DFT results

Li2HfH4 (R-3m) | r²SCAN | average volume per atom: 8.8 Å³ per atom
NaLi4InO4 (C2/m) | r2SCAN+rVV10 | average volume per atom: 9.5 Å³ per atom
MgAs2O6 (P-31m) | r²SCAN | average volume per atom: 10.0 Å³ per atom
Ac2IrHg (Fm-3m) | r²SCAN | average volume per atom: 28.6 Å³ per atom
YRh2Si2 (I4/mmm) | r²SCAN | average volume per atom: 16.2 Å³ per atom
LiZn6Al (Fm-3m) | PBE | average volume per atom: 15.1 Å³ per atom
PbBi2Po2Te2 (R-3m) | r2SCAN+rVV10 | average volume per atom: 35.4 Å³ per atom
Mg2WRe2O12 (P21/c) | r²SCAN | average volume per atom: 16.9 Å³ per atom
Y2CdZn2Si (P3m1) | r²SCAN | average volume per atom: 20.9 Å³ per atom
ZrTi3H4 (Cmmm) | r²SCAN | average volume per atom: 10.7 Å³ per atom
Rb4CaSb2 (R-3m) | r2SCAN+rVV10 | average volume per atom: 54.3 Å³ per atom
mercurous molybdate (Hg2MoO4) (Cmcm) | r²SCAN | average volume per atom: 19.4 Å³ per atom
Na2Zn3SnAs4 (Cm) | r²SCAN | average volume per atom: 22.5 Å³ per atom
BaW2P2 (Amm2) | r²SCAN | average volume per atom: 24.8 Å³ per atom
Li4MgAl (Immm) | r²SCAN | average volume per atom: 18.0 Å³ per atom
Cs2LiScCl6 (Fm-3m) | HSE06 | average volume per atom: 27.6 Å³ per atom; vs measured: Cs2LiScCl6 (R-3m): volume = 27.66 Å³/atom (diffraction)
In3I2Cl (Cmcm) | r2SCAN+rVV10 | average volume per atom: 33.3 Å³ per atom
LiAsTe2 (Cc) | r²SCAN | average volume per atom: 27.9 Å³ per atom
magnesium thiogallate (MgGa2S4) (I-4) | r2SCAN+rVV10 | average volume per atom: 21.8 Å³ per atom; vs measured: MgGa2S4 (C2/c): volume = 20.81 Å³/atom (diffraction)
tin(II) iodide (SnI2) (Cmc21) | optB86b-vdW | average volume per atom: 41.2 Å³ per atom
Rb3In2As3 (P-62m) | r2SCAN+rVV10 | average volume per atom: 34.6 Å³ per atom
Sr5Mg6Hg4P10 (C2/m) | r²SCAN | average volume per atom: 23.5 Å³ per atom
LiMoCrAl5 (P4/mmm), no spin | r²SCAN | average volume per atom: 14.1 Å³ per atom
Na2ThSb2 (P-3m1) | r²SCAN | average volume per atom: 31.8 Å³ per atom
scheelite-type PWO (I41/a) | HSE06 | average volume per atom: 15.3 Å³ per atom; vs measured: volume = 14.81 Å³/atom (290 K, diffraction)
LaBiSb2O8 (C2) | r²SCAN | average volume per atom: 13.7 Å³ per atom
RbTlC4O4 (C2/m) | r²SCAN | average volume per atom: 17.6 Å³ per atom
BaTeO3 (R3m) | r2SCAN+rVV10 | average volume per atom: 17.0 Å³ per atom; vs measured: BaTeO3 (P21/m): volume = 18.76 Å³/atom (diffraction)
La2RhPtP2 (P-6m2) | r²SCAN | average volume per atom: 21.1 Å³ per atom
LiGeCl3 (R3c) | r²SCAN | average volume per atom: 22.8 Å³ per atom
HgF2 (P42/mnm) | r²SCAN | average volume per atom: 16.7 Å³ per atom; vs measured: HgF2 (Fm-3m): volume = 14.17 Å³/atom (diffraction)
Na2PdO2 (Immm) | r²SCAN | average volume per atom: 13.4 Å³ per atom